DFT results

Crystal	Space group	Functional	Volume [Å³/atom]	expt.
Ti15FeC16	Im-3m	DFT (r2SCAN)	10.0	-
CaTcO₃	Pnma, No. 62	SCAN	11.5	volume 11.53 Å³/atom (4 K, diffraction)
Ba2Zn4Mn2As2Te5	I-4m2	r2SCAN+rVV10	27.9	-
ScZrF₇	I4/mmm, No. 139	r2SCAN+rVV10	13.4	-